- Na6Si2O7 (P2/c): r²SCAN mean atomic volume 12.9 A^3/atom
- alpha-Ti (No. 194), -0.5% (11-20) biaxial strain: PBEsol mean atomic volume 16.5 A^3/atom; vs lab value: unstrained Ti (P63/mmc): volume 17.64 Å³/atom (diffraction)
- hexagonal BaHOI (No. 186): r²SCAN mean atomic volume 26.5 A^3/atom
- rhombohedral Pd6Te (No. 166): PBEsol mean atomic volume 15.5 A^3/atom
- monoclinic BaHfSb2O8 (No. 12), +1.5% (001) biaxial strain: r²SCAN mean atomic volume 17.3 A^3/atom
- rock-salt CdS (No. 225): SevenNet-l3i5 (machine-learned potential) mean atomic volume 20.9 A^3/atom; vs lab value: CdS (F-43m): volume 24.81 Å³/atom (diffraction)
- monoclinic CsAgAu2Se2 (No. 12): HSE06 mean atomic volume 34.8 A^3/atom
- rhombohedral Sn6H12N3OP (No. 160): rVV10 mean atomic volume 16.3 A^3/atom
- Ag7In (Fm-3m): SCAN+rVV10 mean atomic volume 17.3 A^3/atom
- NiCuAl2 (Imm2), +2% biaxial strain in the (001) plane: EAM (force field) (remark: doubtful: it relaxed to a cell whose proportions differ from the given one's by over 8%) mean atomic volume 14.3 A^3/atom
- triclinic Mg2Ag3PdAl4 (No. 1), uniaxial strain ∥ [100]: +1.6%: PBEsol mean atomic volume 16.9 A^3/atom
- tetragonal UPS (No. 139): N12 mean atomic volume 17.6 A^3/atom; vs lab value: UPS (P4/nmm): volume 19.34 Å³/atom (diffraction)
- tetragonal Co2Pt4AuCu (No. 99): PBEsol mean atomic volume 13.8 A^3/atom
- triclinic BaSi7P10 (No. 1), -0.8% (001) biaxial strain: PBEsol mean atomic volume 19.8 A^3/atom
- orthorhombic Ba8Cu3Au3Zn2 (No. 42), Fmm2 ordered phase, 25% dissimilar pairs: PBEsol mean atomic volume 31.9 A^3/atom
- cubic YPd2Bi (No. 221): SevenNet-0 (machine-learned potential) mean atomic volume 21.7 A^3/atom
- monoclinic C4H3Cl2NS (No. 14), 6 GPa: r²SCAN+D3(BJ) mean atomic volume 11.3 A^3/atom; vs lab value: C4H3Cl2NS (P21/c) at ambient pressure: volume 15.05 Å³/atom (293 K, diffraction)
- tetragonal BaSrCl4 (No. 123): PBEsol mean atomic volume 29.6 A^3/atom
- Zr8Zn4InGa3 (Immm), -4.5% biaxial strain in the (010) plane: r²SCAN mean atomic volume 18.2 A^3/atom
- triclinic C3H20Cl2N2O5Pt (No. 2), 1.5 GPa: rVV10 mean atomic volume 8.4 A^3/atom; vs lab value: C3H20Cl2N2O5Pt (P-1) at ambient pressure: volume 9.32 Å³/atom (150 K, diffraction)
- orthorhombic Ti2Pd3NiGe3 (No. 38), +3% (001) biaxial strain: PBEsol mean atomic volume 15.3 A^3/atom
- tetragonal Co8Li3ZnGe4 (No. 139): PBEsol mean atomic volume 11.1 A^3/atom
- orthorhombic TaNiGa (No. 63), -3% (010) biaxial strain: PBEsol mean atomic volume 13.7 A^3/atom
- rhombohedral CsCdP3O6 (No. 146): LDA mean atomic volume 15.9 A^3/atom